compound, space group, case, theory, remark, result, expt.
"sodium-doped SnS with a dopant concentration of 10^19.4 cm⁻³, annealed at 350 °C after growth at 380 °C, an anion share of 1 and a hydrogen partial pressure of 10^−4 bar", -, -, VASP (PBEsol), "hydrogen from H2 or its compound with the anion, whichever gives it the lower chemical potential", log10 of the hole concentration in cm⁻³ 19.51; log₁₀ of the solubility C_sol in cm⁻³ 20.27; μ − μ_sat -0.263 eV, -
cubic Na₂Pb₂O₃, "I2₁3, cubic", -, r²SCAN, -, net spin moment 0.00 μ_B/atom, -
"AlN, doped with 10^16.5 cm⁻³ Be, grown at 650 °C with anion share 1 and 10^0 bar of hydrogen, annealed at 650 °C", -, -, our DFT code (r²SCAN), "hydrogen from H2 or its compound with the anion, whichever gives it the lower chemical potential", E_F at 300 K 0.254 eV; acceptor depth 0.284 eV, -
+1.5%-strained surface terminated by H₃CO–Si–Si(NH)–OH dimers, -, -, GGA-PBE, -, destabilisation due to strain and steric congestion 0.84 eV per dimer; ionization energy 4.15 eV, -
rhombohedral CsScS₂, "R3̄m, rhombohedral", -, r²SCAN+rVV10, -, ρ 3.94 g cm⁻³; E_compound − E_competing phases -30 meV/atom; cohesive energy 4.80 eV per atom, -
ZnAl3As4, P63mc, -, r²SCAN, -, ρ 4.07 g cm⁻³; cohesive energy 3.41 eV per atom; density of states at the Fermi energy 0.419 per eV per atom, -
tetragonal MgAu₃(112) slab, "I4/mmm, tetragonal", -, r²SCAN, -, E_surf 1.05 J/m^2, -
"Si: the Si(001) surface with 4 N and 2 H added, structure 2dc0de", -, -, r²SCAN, -, ΔE vs. initial structure -6.65 eV, -
rhombohedral PdGe₂Te₄(0001) slab, "R3̄m, rhombohedral", -, r²SCAN, -, work function Φ 4.56 eV, -
Li11Ta3O12F2, P1, -, r²SCAN+rVV10, -, net spin moment 0.00 μ_B/atom, -
cubic YRhTe(100) slab, "F4̄3m, cubic", -, r²SCAN+rVV10, -, E_surf 1.26 J/m^2, -
cubic Ir₃Pt, "Pm3̄m, cubic", -, r²SCAN, -, V/N 14.5 Å³/atom, -
tetragonal YTcSi, "P4/nmm, tetragonal", -, r²SCAN, -, calculated E_g 0.00 eV, -
cation-first In₄PAs₃/AlGaSb₂ interface with AlGaSb₂ under −1% strain, -, -, GGA-PBEsol, -, unsigned barrier strain 0.645 %, -
cubic IrGaSn(111) slab, "F4̄3m, cubic", -, "PET-MAD (on structures that it relaxed, not DFT)", -, "E_a(H₂O(g) dissociative adsorption, MLIP//MLIP) 0.20 eV; activation energy for H₂O* dissociation (ML potential energies and geometries) 0.46 eV", -
Au Σ5(310) with Hf, -, -, our DFT code (PBE), -, grain boundary formation energy 0.177 J/m^2; interfacial work of separation 1.57 J/m^2; energy of segregation of the least tightly bound solute -0.392 eV; GB expansion δz 1.15 angstrom, -
orthorhombic Ba₂MnFeO₆, "Amm2, orthorhombic", -, r²SCAN+U, -, net spin moment 0.00 μ_B/atom, -
hexagonal Ti₂Mo₅S₁₃, "P6₃/m, hexagonal", -, r²SCAN, -, net spin moment 0.00 μ_B/atom, -
tetragonal BaCo₂GeSi(001) slab, "I4mm, tetragonal", spin polarization neglected, r²SCAN, -, E_surf 0.88 J/m^2, -
rhombohedral IrPt₃Al₄, "R3, rhombohedral", spin polarization neglected, r²SCAN, -, ρ 12.76 g cm⁻³; cohesive energy 5.85 eV per atom; density of states at the Fermi energy 0.449 per eV per atom, -
rhombohedral ZnSc₂Al₂O₇(101̄1) slab, "R3m, rhombohedral", -, r²SCAN, -, E_surf 1.38 J/m^2, -
Hg2PtCl7, P-1, -, r²SCAN+rVV10, -, V/N 25.3 Å³/atom, -
"GaAs:Zn,O ([Zn] = 10^20.4 cm⁻³, [O] = 10^15 cm⁻³) grown at 475 °C with anion share 0.9", -, -, VASP (PBEsol with hybrid band edges), an upper limit, log₁₀ of the solubility C_sol in cm⁻³ 10.00, -
CsIrPtSb2, I-4m2, "(001) surface, another cut", r²SCAN+rVV10, -, E_surf 0.55 J/m^2, -
orthorhombic LiBr·H₂O, "Cmcm, orthorhombic", -, r²SCAN, -, hole polaron level depth (ε_pol − E_VBM) 2.64 eV; self-trapping energy of the hole polaron 0.95 eV, -
cubic LuMoRu₂, "Fm3̄m, cubic", -, r²SCAN+rVV10, -, net spin moment 0.00 μ_B/atom, -
Li2CaO2, P-3m1, -, DD-r²SCANH, -, "smallest vertical gap relative to the band gap E_g, both from DD-r2SCANH 0.25 eV", -
tetragonal BiAsO₄, "I4₁/amd, tetragonal", -, r²SCAN, -, ion-clamped dielectric constant (r²SCAN) 4.41, -
CdI2-type MgI₂, "P3̄m1, trigonal", -, HSE06, -, calculated minimum direct energy gap 4.74 eV, -
BaCdO2, Pnma, -, r²SCAN, -, V/N 16.9 Å³/atom, volume = 16.86 Å³/atom (diffraction)
orthorhombic CsIn₃Br₄(001) slab, "Pmmn, orthorhombic", -, r²SCAN+rVV10, -, E_surf 0.18 J/m^2, -
LaSbTe, I4/mmm, -, r²SCAN+rVV10, -, net spin moment 0.00 μ_B/atom, -